TiMo7 in P4/mmm, tetragonal, (001) plane strained biaxially by -3%, remaining dimensions unchanged; N12; mean density of states in a window of roughly ±0.2 eV centred on E_F: 0.495 states/eV per atom; E_strained − E_unstrained: 58.21 meV atom⁻¹; half-trace of the in-plane stress tensor (compression negative): -20.99 GPa
chalcopyrite CuBS2; evGW0@r²SCAN; theoretical band gap: 2.50 eV; vs experiment: band gap = 3.61 eV (powder, UV-Vis diffuse reflectance)
NiPdZn2As2 in P-4m2, tetragonal, +1.5% axial strain in the [100] direction; PET-OMat-S (machine-learned potential); frequency of the lowest Γ-point optical mode (negative values denote imaginary frequencies): 57.69 cm⁻¹
VFeP in P63/mmc, hexagonal; DFT (LDA); E_f: -0.65 eV atom⁻¹